Simulation summary

[HSE] Ba2HgMoO6 (space group Fm-3m, #225): onset of strong absorption (10 per μm) = 4.669 eV, reflectance at 589 nm = 14.87 %, refractive index at 589 nm = 2.255, extinction coefficient at 589 nm = 0.000, refractive index at 193 nm = 1.010, extinction coefficient at 193 nm = 1.228
[GGA-PBEsol] Ag2CdS2Se2Si (space group C2, #5), +1.6% biaxial strain parallel to (001), zero out-of-plane strain: onset of strong absorption (10 per μm) = 2.179 eV, reflectance at 589 nm = 27.47 %, refractive index at 589 nm = 3.141, extinction coefficient at 589 nm = 0.419, refractive index at 193 nm = 2.119, extinction coefficient at 193 nm = 1.778
[GGA-PBEsol] Cs2F6NaSb (space group Fm-3m, #225): onset of strong absorption (10 per μm) = 4.318 eV, reflectance at 589 nm = 7.604 %, refractive index at 589 nm = 1.762, extinction coefficient at 589 nm = 0.000, refractive index at 193 nm = 1.781, extinction coefficient at 193 nm = 0.002
[LAK] Mg5HgS4Se2 (space group P3m1), -4.5% biaxial strain in the (11-20) plane: onset of strong absorption (10 per μm) = 3.822 eV, reflectance at 589 nm = 15.60 %, refractive index at 589 nm = 2.290, extinction coefficient at 589 nm = 0.171, refractive index at 193 nm = 3.005, extinction coefficient at 193 nm = 1.119
[HSE] lutetium phosphate (space group I4_1/amd, #141), at the lattice parameters of LuSbO4: onset of strong absorption (10 per μm) = 7.085 eV, reflectance at 589 nm = 6.777 %, refractive index at 589 nm = 1.704, extinction coefficient at 589 nm = 0.000, refractive index at 193 nm = 2.030, extinction coefficient at 193 nm = 0.005
[r²SCAN] CsYbF3 (space group Pm-3m): onset of strong absorption (10 per μm) = 9.226 eV, reflectance at 589 nm = 4.813 %, refractive index at 589 nm = 1.562, extinction coefficient at 589 nm = 0.000, refractive index at 193 nm = 1.682, extinction coefficient at 193 nm = 0.000
[PBE0] B3N2P (space group Fmm2, #42), at p = 1 GPa: onset of strong absorption (10 per μm) = 3.959 eV, reflectance at 589 nm = 17.36 %, refractive index at 589 nm = 2.428, extinction coefficient at 589 nm = 0.000, refractive index at 193 nm = 1.805, extinction coefficient at 193 nm = 0.810
[GGA-PBEsol] Mg2PbSe4Zn (space group Pm, #6): onset of strong absorption (10 per μm) = 2.177 eV, reflectance at 589 nm = 31.62 %, refractive index at 589 nm = 3.526, extinction coefficient at 589 nm = 0.377, refractive index at 193 nm = 1.863, extinction coefficient at 193 nm = 1.941
[HSE] AcBa2I2LaO4 (space group Amm2, #38): onset of strong absorption (10 per μm) = 5.471 eV, reflectance at 589 nm = 10.85 %, refractive index at 589 nm = 1.982, extinction coefficient at 589 nm = 0.000, refractive index at 193 nm = 2.777, extinction coefficient at 193 nm = 0.850
[r2SCAN+D3(BJ)] carbon monoxide (space group Pnma, #62), at p = 0.5 GPa: onset of strong absorption (10 per μm) = 6.095 eV, reflectance at 589 nm = 3.687 %, refractive index at 589 nm = 1.475, extinction coefficient at 589 nm = 0.000, refractive index at 193 nm = 1.881, extinction coefficient at 193 nm = 0.312 [measured: CO (P213): refractive index 1.3 (film, at 632.8 nm, 20 K, laser interferometry)]
[GGA-PBEsol] bismuth tantalate (space group I4_1/amd, #141): onset of strong absorption (10 per μm) = 4.066 eV, reflectance at 589 nm = 17.27 %, refractive index at 589 nm = 2.422, extinction coefficient at 589 nm = 0.000, refractive index at 193 nm = 2.655, extinction coefficient at 193 nm = 1.827
[r²SCAN] manganese gallium selenide (space group I-4, #82): onset of strong absorption (10 per μm) = 2.890 eV, reflectance at 589 nm = 24.16 %, refractive index at 589 nm = 2.931, extinction coefficient at 589 nm = 0.071, refractive index at 193 nm = 2.139, extinction coefficient at 193 nm = 1.851
[TPSS] NO2SrTa (space group Pmc2_1, #26), +2% [010] uniaxial strain: onset of strong absorption (10 per μm) = 2.767 eV, reflectance at 589 nm = 22.11 %, refractive index at 589 nm = 2.741, extinction coefficient at 589 nm = 0.284, refractive index at 193 nm = 1.707, extinction coefficient at 193 nm = 1.159
[evGW0@r2SCAN] downeyite (selenium dioxide): onset of strong absorption (10 per μm) = 6.062 eV, reflectance at 589 nm = 10.46 %, refractive index at 589 nm = 1.956, extinction coefficient at 589 nm = 0.000, refractive index at 193 nm = 2.929, extinction coefficient at 193 nm = 0.511 [measured: refractive index 1.76 (at 589 nm)]
[HSEsol] AgS3SnTl (space group Cmcm, #63): onset of strong absorption (10 per μm) = 2.097 eV, reflectance at 589 nm = 34.77 %, refractive index at 589 nm = 3.810, extinction coefficient at 589 nm = 0.477, refractive index at 193 nm = 1.524, extinction coefficient at 193 nm = 1.895
[B3PW91] BeHg3SeTe3 (space group Amm2, #38), at p = 2 GPa: onset of strong absorption (10 per μm) = 2.395 eV, reflectance at 589 nm = 28.51 %, refractive index at 589 nm = 3.246, extinction coefficient at 589 nm = 0.362, refractive index at 193 nm = 2.026, extinction coefficient at 193 nm = 1.952